- WRu$_4$Al$_3$ [#139], -2.25% [100] uniaxial strain: WC DOS near E$_F$ (about ±0.2 eV) 0.330 states/eV per atom
- Sr$_2$Fe$_2$OS$_2$Cl$_2$ [#139]: r²SCAN frequency of the lowest Γ-point optical mode (negative values denote imaginary frequencies) 60.97 cm⁻¹
- Co$_2$FeGa [#123], lattice parameters set to Co$_2$FeAl values: r2SCAN+rVV10 DOS near E$_F$ (about ±0.2 eV) 0.387 states/eV per atom, mean carrier speed at the Fermi energy 4.027 10⁵ m/s, spin polarisation near the Fermi level 2.11 %, highest spin moment of any atom 2.942 μ_B
- Mg2PbSe3 [C2/m]: r2SCAN-L calculated E$_{gap}$ 1.36 eV
- BaCaCu2Zn2 [P-3m1], on the lattice of BaCaAg2Zn2: PBEsol (remark: without LO-TO splitting) ω$_{max}$(Γ) 196 cm⁻¹
- TiCu2Zn [F-43m]: LAK formation energy per atom -0.08 eV/atom
- LaYPd$_2$ [#6]: PBEsol mean atomic volume 23.0 Å³ per atom
- γ-Mg$_2$GeO$_4$: PET-OMAD-S (machine-learned potential) frequency of the lowest Γ-point optical mode (negative values denote imaginary frequencies) 187.7 cm⁻¹
- Rb$_3$TlSi$_2$Se$_6$ [#1]: r²SCAN mean high-frequency relative permittivity 4.248, polarization-averaged long-wavelength refractive index 2.061
- Sc$_3$O [#193]: HSE06 calculated E$_{gap}$ 0.00 eV
- TiNbGa$_6$ [#123]: LDA mean atomic volume 14.9 Å³ per atom
- chalcostibite CuSbS$_2$: HSE06 (remark: without LO-TO splitting) ω$_{max}$(Γ) 349 cm⁻¹ [lab value: CuSbS2 (chalcostibite, Pnma): highest zone-centre phonon = 335 cm⁻¹ (film, Raman)]
- Ni$_7$Ge [#225]: PBEsol formation energy per atom -0.15 eV/atom
- Sc9Hf2Zr [Immm], -0.75% uniaxial strain along [010]: HSE06 calculated E$_{gap}$ 0.00 eV
- Rb$_2$LaBiTe$_4$ [#10]: CAM-B3LYP mean atomic volume 40.9 Å³ per atom
- MgZrIrCo [F-43m]: PET-OMat-S (machine-learned potential) frequency of the lowest Γ-point optical mode (negative values denote imaginary frequencies) 159.9 cm⁻¹
- BeCdSn$_2$P$_4$ [#82]: PBEsol hole conductivity effective mass (directional harmonic mean) 0.176 m₀, polycrystalline shear modulus in the Voigt-Reuss-Hill approximation 38.65 GPa, Young's modulus (Voigt–Reuss–Hill average) 98.23 GPa, elastic constant C$_{11}$ 104.4 GPa, elastic constant C$_{12}$ 53.95 GPa
- RhNiAl$_2$ [#225]: PBEsol (remark: without LO-TO splitting) ω$_{max}$(Γ) 335 cm⁻¹
- LaAgOSe [#129], -2% [001] uniaxial strain: MACE-MPA-0 (machine-learned potential) (remark: without LO-TO splitting) ω$_{max}$(Γ) 419 cm⁻¹
- LaPtP [#109]: HSE12s calculated E$_{gap}$ 0.00 eV
- In3AlN4 [Pm]: revPBE0 mean atomic volume 14.2 Å³ per atom
- half-Heusler AuCaBi: MACE-MPA-0 (machine-learned potential) mean atomic volume 28.1 Å³ per atom [lab value: volume = 26.80 Å³/atom (diffraction)]
- Sr$_2$LaTaSe$_6$ [#148], lattice parameters set to Ba$_2$LaTaSe$_6$ values: r²SCAN calculated direct gap E$_g$,dir 1.076 eV
- Ag3Al [P63/mmc]: HSE06 mean atomic volume 17.0 Å³ per atom
- rhombohedral BaTiO$_3$ [#160]: r²SCAN mean atomic volume 13.0 Å³ per atom [lab value: volume = 12.84 Å³/atom (diffraction)]
- AgY2Sc [P4/mmm]: HSE06 frequency of the lowest Γ-point optical mode (negative values denote imaginary frequencies) 81.17 cm⁻¹
- baddeleyite-type HfO$_2$, +2% [001] uniaxial strain: PET-OMAD-S (machine-learned potential) mean atomic volume 11.4 Å³ per atom [lab value: unstrained HfO2 (P21/c): volume = 11.53 Å³/atom (diffraction)]
- Cr$_2$SiMoC$_4$ [#156]: LAK (remark: doubtful: it includes the strain energy of another functional's geometry) formation energy per atom 0.34 eV/atom
- scheelite ScVO$_4$: PET-OMAD-S (machine-learned potential) (remark: without LO-TO splitting) ω$_{max}$(Γ) 811 cm⁻¹ [lab value: highest zone-centre phonon = 826.1 cm⁻¹ (powder, Raman)]
- W$_2$IrRh [#123]: PBEsol (remark: without LO-TO splitting) ω$_{max}$(Γ) 193 cm⁻¹
- ScLiO$_2$ [#166]: LDA calculated direct gap E$_g$,dir 3.884 eV
- CoNiCu$_2$ [#119]: EAM (force field) bulk modulus B$_0$ 146 GPa